## orthorhombic Ba3CaSbTe2Cl (Immm)
DFT-r2SCAN results
direction-averaged hole mass m_h (harmonic mean): 0.407 mₑ

## hexagonal YNi3Ag2 (P6/mmm)
DFT-PBEsol results
remark: without LO-TO splitting
highest phonon wavenumber at q = 0 (without LO–TO splitting): 281 cm^-1

## trigonal K2ThBr6 (P-31m), -2% uniaxial strain parallel to [11-20]
HSE06+D3(BJ) results
mean atomic volume: 37.5 A^3/atom

## LaNiSb (P63/mmc)
optB88-vdW results
lowest zone-centre optic mode frequency (negative when imaginary): -42.96 cm^-1

## tetragonal SrLa2Hg3 (P4/mmm)
PBEsol+D3(BJ) results
mean atomic volume: 27.5 A^3/atom

## Ba2Bi2O2Te3 (C2/m), on the lattice of Ba2Bi2O2Se3
DFT-PBEsol results
calculated E_gap: 1.11 eV

## CaScP (P4/nmm)
DFT (LDA) results
average DOS within approximately ±0.2 eV of the Fermi level: 1.090 states/eV per atom

## orthorhombic TaNi5 (Cmmm), (001)-plane biaxial strain: -2.25%
PET-OMat-S (machine-learned potential) results
lowest zone-centre optic mode frequency (negative when imaginary): 143.6 cm^-1

## trigonal In4Bi (P-3m1)
DFT (LDA) results
E_form: 0.04 eV atom⁻¹

## Pb4CGe3 (P-4m2)
MACE-MPA-0 (machine-learned potential) results
remark: without LO-TO splitting
highest phonon wavenumber at q = 0 (without LO–TO splitting): 340 cm^-1

## Ag3AuTe2 (R32)
DFT-PBEsol results
maximum zone-centre vibrational frequency of the computational cell: 186.6 cm^-1

## HfTi2N2 (Immm)
r2SCAN+rVV10 results
average DOS within approximately ±0.2 eV of the Fermi level: 0.393 states/eV per atom

## FrTl2TaO4 (I-42m)
HISS results
calculated direct band gap: 2.981 eV
direction-averaged hole mass m_h (harmonic mean): 0.739 mₑ

## tetragonal Li4SrN2 (I4_1/amd)
PBEsol+D3 results
direction-averaged hole mass m_h (harmonic mean): 4.427 mₑ

## rhombohedral Na2ScO6Br (R-3)
rVV10 results
elastic stiffness c13: 66.63 GPa
elastic stiffness c33: 192.8 GPa
elastic stiffness c44: 63.57 GPa
Poisson's ratio from the Hill-averaged bulk and shear moduli: 0.254
longitudinal sound velocity v_l (polycrystalline): 7.242 km s⁻¹
shear sound speed (polycrystalline): 4.157 km s⁻¹

## tetragonal WO3 (tungsten trioxide) (P-42_1m)
SCAN+rVV10 results
mean atomic volume: 13.9 A^3/atom
lab value: WO3 (P21/c): volume = 13.22 Å³/atom (diffraction)